Calculated properties

According to PBE, silver aluminium telluride (space group P-3m1, #164) (+1.5% biaxial strain in the (0001) plane) has an a-axis lattice constant of 4.131 Å, a unit-cell parameter c of 6.975 Å, a ρ_calc of 6.283 g/cm³, an average distance from each atom to its closest neighbor of 2.912 Å, a shortest Al–neighbor distance in the first coordination shell of 2.867 Å and a longest center-to-vertex distance in the Al coordination polyhedron of 2.867 Å.

At the PBE+D3(BJ) level, SnTiS4 (space group P-3m1, #164) (+0.8% biaxial strain in the (0001) plane) shows an a-axis lattice constant of 3.559 Å, a unit-cell parameter c of 11.26 Å, a ρ_calc of 3.962 g/cm³, an average distance from each atom to its closest neighbor of 2.504 Å, a shortest Ti–neighbor distance in the first coordination shell of 2.457 Å and a longest center-to-vertex distance in the Ti coordination polyhedron of 2.457 Å.

At the PBEsol level, Cu7InO4 (space group P2/m, #10) (at 4 GPa) shows an a-axis lattice constant of 4.133 Å, a lattice constant b of 5.600 Å, a unit-cell parameter c of 6.958 Å, a ρ_calc of 6.579 g/cm³, an average distance from each atom to its closest neighbor of 1.876 Å and a shortest O–neighbor distance in the first coordination shell of 1.821 Å.

According to PBE, Al2LuLaO6 (space group Pmma, #51) has an a-axis lattice constant of 7.522 Å, a lattice constant b of 5.313 Å, a unit-cell parameter c of 5.331 Å, a ρ_calc of 7.231 g/cm³, an average distance from each atom to its closest neighbor of 1.989 Å and a shortest Lu–neighbor distance in the first coordination shell of 2.239 Å.

According to PBE, HfZrSr2O6 (space group Amm2, #38) has an a-axis lattice constant of 8.308 Å, a lattice constant b of 5.872 Å, a unit-cell parameter c of 5.905 Å, a ρ_calc of 6.237 g/cm³, an average distance from each atom to its closest neighbor of 2.184 Å and a shortest O–neighbor distance in the first coordination shell of 2.047 Å.

At the PBE level, zirconium orthosilicate (space group P2/c, #13) (at 6 GPa) shows an a-axis lattice constant of 5.289 Å, a lattice constant b of 5.368 Å, a unit-cell parameter c of 5.280 Å, a ρ_calc of 4.566 g/cm³, an average distance from each atom to its closest neighbor of 1.815 Å and a shortest O–neighbor distance in the first coordination shell of 1.769 Å. Measurements on ZrSiO4 (tetragonal, I41/amd) at ambient pressure find a density of 4.56 g/cm³ (293 K).

According to PBEsol, Li2PNO2 (space group Cmc21) (+3% biaxial strain in the (010) plane) has an a-axis lattice constant of 9.302 Å, a lattice constant b of 5.316 Å, a unit-cell parameter c of 4.843 Å, a ρ_calc of 2.520 g/cm³, an average distance from each atom to its closest neighbor of 1.706 Å and a shortest P–neighbor distance in the first coordination shell of 1.563 Å. Measurements on Li2PNO2 (Cmc21) find a = 9.069, b = 5.4, c = 4.686 Å (powder X-ray diffraction, on the paper's own axes).

According to PBEsol, CaCu5-type LaCo5 (space group P6/mmm) (at 6 GPa) has an a-axis lattice constant of 4.850 Å, a unit-cell parameter c of 3.901 Å, a ρ_calc of 9.060 g/cm³, an average distance from each atom to its closest neighbor of 2.467 Å, a shortest Co–neighbor distance in the first coordination shell of 2.401 Å and a longest center-to-vertex distance in the Co coordination polyhedron of 2.425 Å. Experiment gives LaCo5 (CaCu5 type, P6/mmm) at ambient pressure a density of 8.05 g/cm³. Experiment gives LaCo5 (P6/mmm) at ambient pressure a = 5.109, c = 3.967 Å (293 K, time-of-flight neutron powder diffraction).

At the r²SCAN level, iron diboride (space group Pnma, #62) (-1% biaxial strain in the (010) plane) shows an a-axis lattice constant of 4.744 Å, a lattice constant b of 4.802 Å, a unit-cell parameter c of 3.678 Å, a ρ_calc of 6.140 g/cm³, an average distance from each atom to its closest neighbor of 1.829 Å and a shortest B–neighbor distance in the first coordination shell of 1.736 Å.

At the r²SCAN level, Cu5In3O4 (space group C2, #5) (-1% biaxial strain in the (001) plane) shows an a-axis lattice constant of 6.069 Å, a lattice constant b of 7.276 Å, a unit-cell parameter c of 9.063 Å, a ρ_calc of 6.066 g/cm³, an average distance from each atom to its closest neighbor of 1.949 Å and a shortest O–neighbor distance in the first coordination shell of 1.810 Å.

According to PBEsol, ZnMg5O6 (space group P4/mmm, #123) has an a-axis lattice constant of 2.986 Å, a unit-cell parameter c of 12.66 Å, a ρ_calc of 4.162 g/cm³ and an average distance from each atom to its closest neighbor of 2.102 Å.

At the PBE level, Cu3Au-type ZnPt3 shows an a-axis lattice constant of 3.928 Å, a ρ_calc of 17.82 g/cm³ and an average distance from each atom to its closest neighbor of 2.778 Å. Experimentally, it has a = 3.893 Å (L1_2, below about 800 C).

According to PBE, Mo3WN4 (space group P-6m2, #187) has an a-axis lattice constant of 2.863 Å, a unit-cell parameter c of 11.46 Å, a ρ_calc of 10.77 g/cm³, an average distance from each atom to its closest neighbor of 2.161 Å, a shortest N–neighbor distance in the first coordination shell of 2.140 Å and a longest center-to-vertex distance in the N coordination polyhedron of 2.255 Å.

According to rev-vdW-DF2, H2NiO2 (space group P-3m1, #164) (+1.5% biaxial strain in the (0001) plane) has an a-axis lattice constant of 3.190 Å, a unit-cell parameter c of 4.391 Å, a ρ_calc of 3.978 g/cm³, an average distance from each atom to its closest neighbor of 1.201 Å, a shortest Ni–neighbor distance in the first coordination shell of 2.086 Å and a longest center-to-vertex distance in the Ni coordination polyhedron of 2.086 Å. In the lab, unstrained H2NiO2 (brucite type, P-3m1) shows a = 3.126 Å. In the lab, unstrained H2NiO2 (β, P-3m1) shows a density of 3850 kg/m³.

According to PBE, NbTi2Hf2N5 (space group R3m, #160) has an a-axis lattice constant of 3.115 Å, a unit-cell parameter c of 38.14 Å, a ρ_calc of 9.566 g/cm³, an average distance from each atom to its closest neighbor of 2.190 Å, a shortest Hf–neighbor distance in the first coordination shell of 2.209 Å and a longest center-to-vertex distance in the Hf coordination polyhedron of 2.252 Å.

At the PBE level, CrMgK2F6 (space group I4/mmm, #139) (at 5 GPa) shows an a-axis lattice constant of 5.583 Å, a unit-cell parameter c of 8.546 Å, a ρ_calc of 3.347 g/cm³, an average distance from each atom to its closest neighbor of 2.131 Å, a shortest Mg–neighbor distance in the first coordination shell of 1.948 Å and a longest center-to-vertex distance in the Mg coordination polyhedron of 1.975 Å.

At the LDA level, AlAg (space group P-6m2, #187) (+1.6% biaxial strain in the (0001) plane) shows an a-axis lattice constant of 2.944 Å, a unit-cell parameter c of 4.268 Å, a ρ_calc of 6.992 g/cm³, an average distance from each atom to its closest neighbor of 2.728 Å, a shortest Ag–neighbor distance in the first coordination shell of 2.728 Å and a longest center-to-vertex distance in the Ag coordination polyhedron of 2.944 Å.

According to PBE, klockmannite copper monoselenide (+3% biaxial strain in the (0001) plane) has an a-axis lattice constant of 4.153 Å, a unit-cell parameter c of 17.36 Å, a ρ_calc of 5.477 g/cm³, an average distance from each atom to its closest neighbor of 2.437 Å, a shortest Se–neighbor distance in the first coordination shell of 2.398 Å and a longest center-to-vertex distance in the Se coordination polyhedron of 2.494 Å. As measured, unstrained CuSe (covellite type (B18), P63/mmc) has a = 3.94, c = 17.25 Å. As measured, unstrained CuSe (klockmannite, P63/mmc) has a density of 5.99 g/cm³ (natural mineral).

At the PBEsol level, EuCdZnP2 (space group P3m1) (-1.5% biaxial strain in the (11-20) plane) shows an a-axis lattice constant of 4.123 Å, a unit-cell parameter c of 6.749 Å, a ρ_calc of 6.464 g/cm³, an average distance from each atom to its closest neighbor of 2.578 Å, a shortest Zn–neighbor distance in the first coordination shell of 2.472 Å and a longest center-to-vertex distance in the Zn coordination polyhedron of 2.684 Å.

At the PBE level, epsilon-FeSi (space group P213) shows an a-axis lattice constant of 4.448 Å, a ρ_calc of 6.336 g/cm³, an average distance from each atom to its closest neighbor of 2.277 Å, a shortest Fe–neighbor distance in the first coordination shell of 2.277 Å and a longest center-to-vertex distance in the Fe coordination polyhedron of 2.727 Å. In the lab, it shows a = 4.489 Å (cubic) and a density of 6.16 g/cm³ (X-ray).

According to r²SCAN, GeSiO4 (space group Imm2, #44) has an a-axis lattice constant of 5.414 Å, a lattice constant b of 8.878 Å, a unit-cell parameter c of 9.363 Å, a ρ_calc of 2.431 g/cm³ and an average distance from each atom to its closest neighbor of 1.634 Å.

At the PBE+D3(BJ) level, MoSeTe (space group P-6m2, #187) shows an a-axis lattice constant of 3.384 Å, a unit-cell parameter c of 13.21 Å, a ρ_calc of 7.666 g/cm³ and an average distance from each atom to its closest neighbor of 2.625 Å.

According to PBE, Bi4MoFeCa2 (space group P-4m2, #115) (at 3 GPa) has an a-axis lattice constant of 4.368 Å, a unit-cell parameter c of 10.53 Å, a ρ_calc of 8.827 g/cm³, an average distance from each atom to its closest neighbor of 2.976 Å, a shortest Mo–neighbor distance in the first coordination shell of 2.793 Å and a longest center-to-vertex distance in the Mo coordination polyhedron of 3.089 Å.

According to PBE, TiZr4HfN6 (space group Cm, #8) (-3.6% biaxial strain in the (100) plane) has an a-axis lattice constant of 12.49 Å, a lattice constant b of 3.040 Å, a unit-cell parameter c of 7.423 Å, a ρ_calc of 8.325 g/cm³, an average distance from each atom to its closest neighbor of 2.175 Å and a shortest Zr–neighbor distance in the first coordination shell of 2.181 Å.